{"compound": "Al3As2Sb", "space_group": "P3m1, trigonal", "method": "SCAN", "electron band mass [mₑ]": 0.33}
{"compound": "GeC", "space_group": "P-6m2", "method": "AM05", "near-Fermi-level density of states (DOS, window half-width ≈ 0.2 eV) [states/eV per atom]": 0.380, "Fermi velocity averaged over the Fermi surface [10⁵ m/s]": 10.09}
{"compound": "ZnSiAs2", "space_group": "I-42d", "system": "on the lattice of CdSiAs2", "measured": "unstrained ZnSiAs2 (chalcopyrite, I-42d): smallest direct gap = 2.13 eV (300 K, A transition, pseudodirect material)", "method": "DFT (LDA)", "calculated minimum direct band gap [eV]": 0.314}
{"compound": "aluminium nitride (AlN)", "space_group": "P-6m2, hexagonal", "measured": "AlN (P63mc): volume = 10.43 Å³/atom (diffraction)", "method": "DFT-PBE", "V/N [A^3/atom]": 9}
{"compound": "MgHgSeTe", "space_group": "P4/mmm, tetragonal", "method": "DFT-PBEsol", "V/N [A^3/atom]": 24}
{"compound": "Sn2AgScO6", "space_group": "I-42m, tetragonal", "method": "DFT-PBEsol", "remark": "doubtful", "reciprocal of the direction-averaged inverse hole effective mass [mₑ]": 1.652}
{"compound": "eta2-CuAl", "space_group": "C2/m, monoclinic", "system": "uniaxial strain ε = +3% along [001]", "measured": "unstrained CuAl (C2/m): volume = 14.03 Å³/atom (diffraction)", "method": "EAM (force field)", "V/N [A^3/atom]": 14}
{"compound": "MoWS4", "space_group": "P-6m2, hexagonal", "system": "uniaxial strain ε = +1% along [11-20]", "method": "GFN1-xTB (tight binding)", "remark": "doubtful: it relaxed to a cell whose proportions differ from the given one's by over 8%", "reciprocal of the direction-averaged inverse hole effective mass [mₑ]": 0.711, "E_strained − E_unstrained [meV/atom]": 0.870, "uniaxial stress (tension positive) [GPa]": 1.608}
{"compound": "Al2GaInN4", "space_group": "P-42m, tetragonal", "system": "+1.6% strain along the [001] axis, no transverse cell relaxation", "method": "DFT-PBEsol", "remark": "doubtful", "reciprocal of the direction-averaged inverse hole effective mass [mₑ]": 0.459}
{"compound": "Pd3Co", "space_group": "Pm-3m, cubic", "method": "SevenNet-l3i5 (machine-learned potential)", "G_Hill [GPa]": 68.21, "aggregate Young's modulus Y (VRH) [GPa]": 182.7, "second-order elastic constant C11 [GPa]": 237.6, "second-order elastic constant C12 [GPa]": 164.8, "second-order elastic constant C44 [GPa]": 103.7, "Voigt-Reuss-Hill Poisson ratio ν_VRH": 0.339}
{"compound": "SnCd2GeO6", "space_group": "R3, rhombohedral", "method": "DFT-PBEsol", "remark": "doubtful: it includes the strain energy of another functional's geometry", "heat of formation [eV atom⁻¹]": -1.5}
{"compound": "Ti2Si3C5", "space_group": "R3m, rhombohedral", "system": "biaxially strained by -1.2% in the (0001) plane", "method": "DFT-r2SCAN", "remark": "doubtful", "electron band mass [mₑ]": 0.75}